| Crystal | Symmetry | System | Functional | Remark | Result | measured |
|---|---|---|---|---|---|---|
| lithium hypomanganate (Li₃MnO₄) | Pmn2₁, no. 31 | - | optB88-vdW | - | largest atomic spin magnetic moment 1.572 Bohr magnetons | - |
| BaMoF₆ | R3̄m, no. 166 | (112̄0) facet, 11.2 Å thick layer | r2SCAN+D3(BJ)-ATM | - | largest atomic spin magnetic moment 1.256 Bohr magnetons | - |
| CsNiCl3-type rubidium cobalt trichloride | - | (112̄0) facet, 6.9 Å thick layer | HSE06 | - | largest atomic spin magnetic moment 2.709 Bohr magnetons | - |
| MgV4S8 | F-43m | (001) surface, 4.9 Å film | LDA | - | largest atomic spin magnetic moment 1.498 Bohr magnetons | - |
| cubic caesium silver iron chloride | - | - | SCAN+rVV10 | not the ground state | largest atomic spin magnetic moment 3.981 Bohr magnetons | ordered moment = 3.5 μB (for Fe, 1.5 K, neutron powder diffraction) |
| CrPt6Ni | P4/mmm | neutral Pt vacancy (next to 4 Ni and 8 Pt), 32-atom cell | r2SCAN | - | largest atomic spin magnetic moment 3.172 Bohr magnetons | - |
| TiVO₄ | I4₁md, no. 109 | (1 1 0) facet, 11.4 Å thick layer | r2SCAN | - | largest atomic spin magnetic moment 1.293 Bohr magnetons | - |
| Zr₂Ti₂CrN₅ | I4mm, no. 107 | neutral vacancy on the titanium sublattice (VTi) (site 1 of 2), 50-atom supercell | HSE06 | not the ground state | largest atomic spin magnetic moment 2.914 Bohr magnetons | - |
| Rb₂Cu₂Mn₂TeS₃ | C2, no. 5 | - | PBEsol | not the ground state | largest atomic spin magnetic moment 4.052 Bohr magnetons; mixing energy relative to RbCuMnTe₂ and RbCuMnS₂ in the I4̄m2 structure 18.35 meV/atom | - |
| U3ReO12 | Im-3m | - | HISS | - | largest atomic spin magnetic moment 0.303 Bohr magnetons | - |
| Cs₂LiCrBr₆ | P3̄m1, no. 164 | - | HSE12s | - | largest atomic spin magnetic moment 3.097 Bohr magnetons | - |
| CrAsSe | P213 | (001) surface, 12.1 Å film | mBEEF | - | largest atomic spin magnetic moment 3.228 Bohr magnetons | - |
| silver indium ditelluride (AgInTe₂) | I4̄2d, no. 122 | silver-site rhenium (ReAg), 1-in-10 replacement | WC | - | largest atomic spin magnetic moment 0.000 Bohr magnetons | - |
| BaCuMnSe₃ | Cmcm, no. 63 | (1 1 0) facet, 3.8 Å thick layer | PBEsol | - | largest atomic spin magnetic moment 3.745 Bohr magnetons | - |
| Sr₂CuF₆ | Cmce, no. 64 | - | MS0 | - | largest atomic spin magnetic moment 0.779 Bohr magnetons | - |
| CaH2PbO2Br2 | Cm | N substituting for O (3-fold site), 1 in 8 | PBEsol | doubtful: the result may have an error that comes from the set-up or the analysis | largest atomic spin magnetic moment 0.182 Bohr magnetons | - |